Calculated properties

Q: What does r2SCAN give for C in Fd-3m?
A: The pressure derivative of the band gap is 5.2 meV/GPa, the calculated derivative of the band gap with respect to ln V is -2.35 eV, the calculated derivative of the smallest direct gap with respect to ln V is -2.83 eV and the bulk modulus (K) is 451 GPa.
As measured, C (Fd-3m) has a pressure slope of the gap of 5 meV/GPa (diamond, single crystal, indirect gap, natural diamond) and a bulk modulus of 442 GPa (diamond, ultrasonic measurement).

Q: What does r²SCAN+rVV10 give for La2GaBi4 in No. 115?
A: The average interband ε₂ between 800 and 2500 nm is 20.